Calculated properties

magnesium tungsten boride Mg$_2$WB$_6$ (P6/mmm), -1% equibiaxial strain in (0001); PBEsol; density of states within about 0.2 eV of the Fermi energy 0.242 states/eV per atom; average in-plane stress (σ$_{xx}$ + σ$_{yy}$)/2 (tensile > 0) -6.615 GPa
ZrHfGe$_2$O$_8$ (C2/m); vdW-DF2 (remark: doubtful); directional harmonic mean hole mass ⟨1/m$_h$*⟩⁻¹ 1.318 mₑ
WNbCN (Pmm2), -4.5% equibiaxial strain in (010); PBEsol; a-axis lattice constant 2.711 angstrom; b 3.019 angstrom; c lattice constant 4.848 angstrom; crystallographic density D$_x$ 12.67 g cm⁻³; mean nearest-neighbour (NN) spacing 2.124 angstrom; distance from nitrogen to the closest atom in its first coordination shell 2.159 angstrom
Zr$_3$Ge$_3$N$_8$ (R3), +2% equibiaxial strain in (0001); HSE06@PBE; computed min. direct gap 3.279 eV
thorium technetium silicide ThTc$_2$Si$_2$ (I4/mmm), -0.8% equibiaxial strain in (001); WC+SOC; density of states within about 0.2 eV of the Fermi energy 0.949 states/eV per atom
HfSn$_2$GeSi$_2$N$_8$ (Pm), +1.6% equibiaxial strain in (001); LDA; computed band-gap energy 1.62 eV
vanadium niobium oxide VNbO$_4$ (Cmmm), +1.6% equibiaxial strain in (001); PBE; density of states within about 0.2 eV of the Fermi energy 0.508 states/eV per atom; spin polarization P close to the Fermi level 79.46 %; maximum local spin moment 1.458 Bohr magnetons
Ba$_2$SiO$_4$ (Pnma), at 6 GPa; PET-OMat-S (machine-learned potential); volume per atom 15.5 Å^3/atom; vs experiment: Ba2SiO4 (Pnma) at ambient pressure: volume = 15.84 Å³/atom (diffraction)